DFT results

formula, space group, theory, result, observed
ZrGeO4, I41/a, HSEsol, lattice parameter a 4.832 Å; lattice parameter c 10.458 Å, "a = 4.87, c = 10.57 Å (scheelite type)"
orthorhombic ZnErCsSe3, "Cmcm, no. 63", BLYP, lattice parameter a 4.256 Å; unit-cell parameter b 16.699 Å; lattice parameter c 11.180 Å, "a = 4.117, b = 15.816, c = 10.857 Å (153 K, diffraction, on the paper's own axes)"